Simulation summary

Cs₂P₃ (Fmmm) by HSEsol → calculated band gap 1.38 eV
GaAl₂N₃ (Cmc2₁) by G0W0 with spin-orbit coupling → calculated band gap 5.36 eV [measured: GaAl2N3 (alloy, P63mc): band gap 4.87 eV (film, optical transmittance and reflectance)]
Cu₂CdSiSeS₃ (Cm) by an optimally tuned hybrid with spin-orbit coupling → calculated band gap 2.40 eV
antifluorite Li₂O by HSE → calculated band gap 6.67 eV [measured: band gap 8.0 eV]